DFT results

r²SCAN+rVV10 gives MoS2 [R-3m] a net magnetic moment μ of 0.0 μB per atom.

r2SCAN gives MgNb$_4$Se$_8$ [F-43m] an atomic volume of 23 Å³/atom.

r2SCAN predicts that GaLiO$_2$ [P2$_1$2$_1$2$_1$] has an atomic volume of 11 Å³/atom. In the lab, GaLiO2 (Pna21) shows a volume of 10.75 Å³/atom (diffraction).

HSE06 predicts that CsInSi$_7$Te$_{12}$ [P1] has an atomic volume of 49 Å³/atom.

HSE06 gives Sr2MgC6O6N6 [R-3] a net magnetic moment μ of 0.0 μB per atom.

r2SCAN predicts that Li4Al2Ti5Nb4O25 [P1] has a bulk modulus of 164 GPa.

r²SCAN+rVV10 gives Pt$_3$Zr (02-21) [R-3m] a γ$_{surf}$ of 2.4 J m⁻².

r2SCAN gives the (100) surface of Ba3Au4Al4 [Immm] a vacuum work function of 3.1 eV.

AMSET (on r²SCAN's bands) gives YCdSnSbO7 [Imma] (wavelength: 248, thickness: 2000, diameter: 50, bias: 3, gap: G0W0, bands: semilocal) an electron mobility (μ$_e$) in the PD of 86.1 cm²/Vs and a photodiode hole mobility μ$_h$ of 2.7 cm²/Vs.

r2SCAN gives Be$_2$Ge$_2$Hf$_3$ [Immm] a density of 10.54 g cm⁻³, an E$_{compound}$ − E$_{competing}$ phases of -46 meV atom⁻¹, an atomisation energy per atom of 5.57 eV atom⁻¹ and a Fermi-level density of states of 0.28 per eV per atom.

Boltzmann equation in r²SCAN gives AsPt$_6$S$_{11}$ [P2/m] (remark: without scattering by electrons) a κ$_{ph}$ anisotropy (most conductive over least conductive direction) at T = 300 K in r2SCAN of 162.4, a r2SCAN phonon thermal conductivity κ$_{ph}$ in the direction of poorest heat conduction at 300 K of 0.53 W/m·K and a κ$_l$,avg (300 K, phonon BTE, r2SCAN) of 43.91 W/m·K.

r²SCAN with independent particles and G0W0's gap, at long wavelengths gives AgF$_4$Na [I4/mcm] (gap: G0W0, wavelength: 193, thickness: 500) an index of refraction n(λ → ∞) at the independent-particle level of 1.61 and a long-wavelength birefringence in the independent-particle approximation of 0.129.

r2SCAN predicts that As$_2$CsCuPt$_9$Si [Pmma] has a G-modulus of 49 GPa and a tensile modulus of 125 GPa.

r²SCAN+U gives Cu2Ge3O8 [C2/m] a G-modulus of 79 GPa and a tensile modulus of 205 GPa.

r²SCAN+rVV10 predicts that W2TeSeS2 [Pm] has a net magnetic moment μ of 0.0 μB per atom.

r2SCAN predicts that Be$_3$GeN$_5$P [P2$_1$] (temperature: 300) has a κ$_L$ along c at 300 K (r2SCAN-BTE) of 44.99 W/m·K.